3R-WS₂, -2.25% biaxial strain parallel to (0001)
functional: HSE06@PBE
calculated band gap: 1.4 eV
experiment: unstrained WS2 (3R, R3m): optical gap = 2.07 eV

beta-GaTe
functional: TASK
calculated band gap: 0.9 eV
experiment: GaTe (P63/mmc): smallest direct gap = 1.45 eV (film, optical transmission)

In3GaSe4 (P3m1), +2% uniaxial strain along [11-20], other dimensions held
functional: HSE06@PBE
calculated band gap: 0.8 eV

rhombohedral Ni₃IrSi₄ (No. 146)
functional: GGA-PBE
calculated band gap: 0.0 eV

rhombohedral AlLa₂ScO₆ (No. 146)
functional: r²SCAN
calculated band gap: 4.4 eV

monoclinic ordered Ga₀.₇₅Al₀.₂₅N (No. 6), -2.25% biaxial strain parallel to (001)
functional: GLLB-SC
calculated band gap: 3.8 eV
experiment: Ga0.75Al0.25N (alloy): optical gap = 4.2 eV (film, nanostructure, 10 K, approximate absorption edge, waveguide layer in GaN quantum dot heterostructure, photoluminescence excitation)

tetragonal Hg₄SSeTe₂ (No. 123)
functional: r2SCAN+rVV10
calculated band gap: 0.0 eV

ordered Hf₀.₅Zr₀.₅S₂, sheet, ΔL/L0 = +3% along the in-plane direction orthogonal to a shortest lattice vector, other dimensions clamped
functional: PBE0@PBE
calculated band gap: 3.0 eV

trigonal Zn₂Mg₂S₃Se (No. 156), lattice fixed to that of Cd₂Zn₂S₃Se
functional: GGA-PBE
calculated band gap: 1.7 eV

w-BN (No. 186)
functional: GGA-PBE
calculated band gap: 5.2 eV
experiment: BN (hexagonal, P63/mmc): band gap = 6.4 eV (approximate)

monoclinic NbHfAs₄ (No. 8)
functional: revPBE
calculated band gap: 0.0 eV

Al4P2AsSb (Cm), +3% uniaxial strain along [010], other dimensions held
functional: PBE0@PBE
calculated band gap: 2.2 eV

tetragonal WO3 (P4/ncc)
functional: PW91
calculated band gap: 1.1 eV
experiment: WO3 (monoclinic): band gap = 2.6 eV (approximate value)

Ga3Al5N8 (Cm), -1.5% biaxial strain in the (001) plane, other dimensions held
functional: MS2
calculated band gap: 3.7 eV

cubic NiCs₂F₆ (No. 225)
functional: GGA-PBE
calculated band gap: 1.7 eV

CdI2-type HfS₂
functional: GW (G0W0@PBE)
calculated band gap: 1.8 eV
experiment: band gap = 1.96 eV (1T octahedral layered)